First-principles data

C14 HfAl2
functional: SCAN
energy of formation: -0.47 eV/atom

Ca3Fe2Si3O12 (Ia-3d)
functional: PBE+U
energy of formation: -2.90 eV/atom
experiment: formation enthalpy = -5758.9 kJ/mol (andradite, 298 K)

black orthorhombic caesium lead triiodide
functional: PBE
lattice constant a: 9.116 Å
lattice constant b: 12.643 Å
lattice constant c: 8.732 Å
experiment: a = 10.45, b = 4.796, c = 17.76 Å (295 K, diffraction, on the paper's own axes)

Li2MoO3(TeO3) (P21/c)
functional: MS2
energy of formation: -1.85 eV/atom